Calculated properties

CoFePaO6 in P42nm | r²SCAN+U | Co–O nearest-neighbor distance: 1.90 angstrom | Fe–O nearest-neighbor distance: 2.01 angstrom | Pa–O nearest-neighbor distance: 2.15 angstrom
La6GeS5 in C2/m | r²SCAN+rVV10 (remark: metallic, and in good metals electrons carry most of the heat) | Pugh's ductility index (B/G): 1.81 | longitudinal wave speed cL: 4.99 km s⁻¹ | shear-wave speed cs: 2.81 km s⁻¹ | average elastic wave velocity vm: 3.13 km s⁻¹ | θ_Debye: 314 K | amorphous limit of the lattice thermal conductivity: 0.67 W/m·K
AgNi2F6 in P-1 | r²SCAN+U | Ni–F nearest-neighbor distance: 1.95 angstrom | Ag–F nearest-neighbor distance: 2.11 angstrom
Ba4Sn5Ge2 in P2/m | r2SCAN meta-GGA | heat of formation: -0.6 eV/atom
Ho3Al2 in P42/mnm | r2SCAN meta-GGA | M_tot (excl. 4f): 0.00 μB per formula unit
Mn2Ge in P63/mmc | r2SCAN meta-GGA | magnetic moment per atom: 0.0 μB/atom
CoNiGe2 in Pmc21 | r2SCAN meta-GGA | volume: 13 Å3/atom
ZrCu4Si2 in P42/mnm | r2SCAN meta-GGA | intraband plasma frequency: 4.03 eV | Fermi-surface rms average of vF: 5.15 ×10⁵ m/s | figure of merit ρ0λ: 16.9 ×10⁻¹⁶ Ω m² | smallest principal plasma frequency: 3.98 eV | ħω_p (max): 4.13 eV | resistivity–mean free path product along the best axis: 16.4 ×10⁻¹⁶ Ω m²
La6IrPd5 in Immm | r2SCAN meta-GGA | Re εr at 633 nm wavelength: 4.0 | Im(ε) at 633 nm: 18
Ti2W2Rh in I4/mmm | r2SCAN meta-GGA | Fermi-level DOS projected onto Ti 3d orbitals (per eV per Ti atom): 0.34 | Fermi-level DOS projected onto W 5d orbitals (per eV per W atom): 0.21 | Fermi-level DOS projected onto Rh 4d orbitals (per eV per Rh atom): 0.36
W3MoTe6Se2 in P-6m2 | r²SCAN+rVV10 shifted to the HSE06 gap | ordinary refractive index at 589 nm: 4.74 | refractive index nc at 589 nm: 3.80
C3H9Li2NO7S in P-1 | r²SCAN+rVV10 shifted to the HSE06 gap | direct absorption edge (α = 1 μm⁻¹): 7.31 eV | calculated energy difference ΔE (absorption onset minus band gap): 0.12 eV | direct absorption edge (α = 10 μm⁻¹): 7.92 eV | linear absorption coefficient (direct transitions, 589 nm): 0.00 per μm | ideal solar cell efficiency for a 0.5 μm thick absorber with direct absorption only: 0.0 %
CaPaV2O8 in I-4m2 | r2SCAN meta-GGA | intraband plasma frequency: 0.69 eV | Fermi-surface rms average of vF: 0.91 ×10⁵ m/s | figure of merit ρ0λ: 106 ×10⁻¹⁶ Ω m² | smallest principal plasma frequency: 0.68 eV | ħω_p (max): 0.70 eV | resistivity–mean free path product along the best axis: 98.0 ×10⁻¹⁶ Ω m²
Ce3Pd5Si in Imma | r2SCAN meta-GGA | volume: 20 Å3/atom; vs expt.: volume 20.23 Å³/atom (diffraction)
SrCuGe in Imm2 | r2SCAN meta-GGA | Cu–Ge nearest-neighbor distance: 2.57 angstrom | Sr–Ge nearest-neighbor distance: 3.11 angstrom | Sr–Cu nearest-neighbor distance: 3.14 angstrom
Pt6AlGe in I-42m | r2SCAN meta-GGA | 4p orbital population per Ge atom (occupied states): 2.6 | normalized first moment of the occupied Ge 4p projected density of states about EF: -5.61 eV
Ca2Ag3Zn5 in P-4m2 | r2SCAN meta-GGA | N(EF): 0.40 per eV per atom
WNi9Zn2 in P4/mmm | r2SCAN meta-GGA | volume: 11 Å3/atom
AgInI4 in I-4 | r²SCAN+rVV10 | energy above the ground-state hull: 0.0 meV per atom | cohesive energy Ec: 2.44 eV/atom | volumetric mass density: 5.05 g/cm3 | DFT+SOC formation energy: -0.490 eV/atom
Li2LaCeS4 in P2/m | r2SCAN meta-GGA | 3p orbital population per S atom (occupied states): 4.8 | DOS-weighted average of E − E_VBM over occupied S 3p states: -3.18 eV
Sr2IO6 in P4/mnc | HSE06 hybrid DFT | calculated band gap: 0.7 eV
Pd5Ag2Zn in I4/mmm | r2SCAN meta-GGA | N(EF): 0.62 per eV per atom
CsTlHI3 in Cmcm | r²SCAN+rVV10 | EFG Vzz (H): 0.38 ×10²¹ V/m² | ηQ(H): 0.06 | size of the H NMR quadrupolar coupling CQ: 0.026 MHz | highest ν_NQR(H): 0.020 MHz
CaSiO3 in P21/m | r2SCAN meta-GGA | heat of formation: -3.2 eV/atom; vs expt.: CaSiO3 (phase not stated): formation enthalpy -3.3754 eV/atom (298 K)